Computed values

Within DFT (r2SCAN), Ti2Mo2C3 (space group C2/m, no. 12) is found to have a V/N of 11.5 A^3/atom.
Ba3LaTi2O9 (space group P-3m1, no. 164) was studied in DFT (r2SCAN), where its V/N equals 15.1 A^3/atom.
LiBaSF (space group P4/nmm, no. 129) was studied in DFT (r2SCAN), where its V/N equals 19.9 A^3/atom.
Within DFT (r2SCAN), Pu2Ti2O5S2 (space group I4/mmm, no. 139) is found to have a V/N of 15.3 A^3/atom.
Within DFT (r2SCAN), Ta4CTe5 (space group C2/m, no. 12) is found to have a V/N of 23.5 A^3/atom.
Within DFT (r2SCAN), ordered Na0.75Li0.25F (space group Cmmm, no. 65) is found to have a V/N of 11.2 A^3/atom.
AgGa9Al2 (space group C2/m, no. 12) was studied in DFT (r2SCAN), where its V/N equals 18.0 A^3/atom.
ordered Zr0.5Ti0.5Al (space group P4/mmm, no. 123) was studied in DFT (r2SCAN), where its V/N equals 17.6 A^3/atom.
Na4Sr3As4 (space group Immm, no. 71) was studied in r²SCAN+rVV10, where its V/N equals 25.5 A^3/atom.
Within DFT (r2SCAN), TiCrFeAl (space group F-43m) is found to have a V/N of 13.3 A^3/atom.
Within DFT (r2SCAN), Fe4CoSi (space group P4/mmm, no. 123) is found to have a V/N of 11.2 A^3/atom.
Within r²SCAN+rVV10, Ag5I4Cl (space group R3m) is found to have a V/N of 32.8 A^3/atom.
Within r²SCAN+rVV10, Li3ErY2Te6 (space group C2/m, no. 12) is found to have a V/N of 28.2 A^3/atom.
CuZnSb2 (space group Amm2, no. 38) was studied in DFT (r2SCAN), where its V/N equals 22.2 A^3/atom.
Within r²SCAN+U, Ca2NiNb2O8 (space group C2/c, no. 15) is found to have a V/N of 12.1 A^3/atom.
Tl2PuO2Cl4 (space group C2/m, no. 12) was studied in r²SCAN+rVV10, where its V/N equals 24.6 A^3/atom.
Within DFT (r2SCAN), CeIrAl4Si2 (space group P4/mmm) is found to have a V/N of 18.0 A^3/atom.
Li3Y3TiTe8 (space group R-3m, no. 166) was studied in r²SCAN+rVV10, where its V/N equals 29.1 A^3/atom.
EuMg2Cu9 (space group P63/mmc) was studied in DFT (r2SCAN), where its V/N equals 14.5 A^3/atom.
La3IrIn3Si2 (space group P-62m) was studied in DFT (r2SCAN), where its V/N equals 24.2 A^3/atom.
ScZrTaO6 (space group P4_2nm, no. 102) was studied in DFT (r2SCAN), where its V/N equals 12.2 A^3/atom.
Within DFT (r2SCAN), TiTa6Nb5 (space group Immm, no. 71) is found to have a V/N of 17.9 A^3/atom.
Within DFT (r2SCAN), Pb2Al2Si2O9 (space group Pbcn, no. 60) is found to have a V/N of 12.0 A^3/atom. In experiments on Pb2Al2Si2O9 (Pbcn), the volume is 11.97 Å³/atom (diffraction).
LaPd2Ge3 (space group I4/mmm, no. 139) was studied in DFT (r2SCAN), where its V/N equals 19.8 A^3/atom.
Zr2Pd2In (space group P4/mbm, no. 127) was studied in DFT (r2SCAN), where its V/N equals 19.3 A^3/atom.
CaPdGa (space group Pbcm, no. 57) was studied in DFT (r2SCAN), where its V/N equals 20.4 A^3/atom.
RbHoP4O12 (space group P2_1/c, no. 14) was studied in DFT (r2SCAN), where its V/N equals 13.2 A^3/atom.
CoRu3Ga4 (space group P4/mmm, no. 123) was studied in DFT (r2SCAN), where its V/N equals 13.1 A^3/atom.
Y5GaTe5 (space group C2/m, no. 12) was studied in r²SCAN+rVV10, where its V/N equals 31.0 A^3/atom.
Within DFT (r2SCAN), BaAu2Ga6 (space group P4/mmm, no. 123) is found to have a V/N of 20.8 A^3/atom.
Within DFT (r2SCAN), CeBiPuO2 (space group I4mm, no. 107) is found to have a V/N of 21.3 A^3/atom.
Ag6Ga (space group R-3m) was studied in DFT (r2SCAN), where its V/N equals 17.1 A^3/atom.